DFT results

- Sn₆H₁₈F₂N₂Pd in C2/m, #12: r²SCAN+rVV10+SOC (remark: doubtful) electron effective mass m* 0.81 mₑ
- Pb₅Mg₂S₅Se₂ in Cm, #8: PET-MAD-S 1.6 (machine-learned potential) V/N 25.0 Å³ per atom
- TaTi2Se4Te2 in P3m1, +1% biaxial strain in the (0001) plane: r²SCAN+D3(BJ) perpendicular strain ε⊥ along the (0001) normal -0.623 %
- Li2RaTiSe4 in I-42m: r²SCAN electron effective mass m* 2.42 mₑ
- NiPtGe₂ in Pm, #6: r²SCAN DOS within ~0.4 eV of EF 0.301 states/eV per atom
- SrGeTe₂ in P4/mmm, #123: RPA@r²SCAN ΔHf -0.85 eV atom⁻¹
- hexagonal tungsten monocarbide in P6̄m2, #187, (112̄0) in-plane biaxial strain of +1.5%: PET-MAD-S 1.6 (machine-learned potential) strain energy per atom 11.00 meV atom⁻¹, mean in-plane stress σ∥ (positive = tensile) 11.06 GPa
- TaCo2 in Fd-3m, on the lattice of PuCo2: r²SCAN (remark: doubtful; without LO-TO splitting) highest-frequency Γ mode without LO–TO splitting 291 cm^-1
- AlCu₃Pt₄ in I4/mmm, #139: r²SCAN V/N 13.6 Å³ per atom
- AlTaNi₂ in P4/mmm, #123: PBEsol Debye temperature (elastic) 402.4 K; vs lab value: AlTaNi2 (Heusler, Fm-3m): Debye temperature 299 K
- MnSrCl₄ in P2/m, #10, ferromagnetic alignment: PBEsol+SOC highest spin magnetic moment among all atomic sites 4.450 μB, maximum absolute site-resolved orbital moment m_orb 0.002 μB
- elemental phosphorus (P) in R3̄m, #166, at 4 gigapascals: rVV10 theoretical Eg 0.99 eV; vs lab value: P (orthorhombic layered black phosphorus, Cmce) at ambient pressure: band gap 0.3 eV (electrical measurements)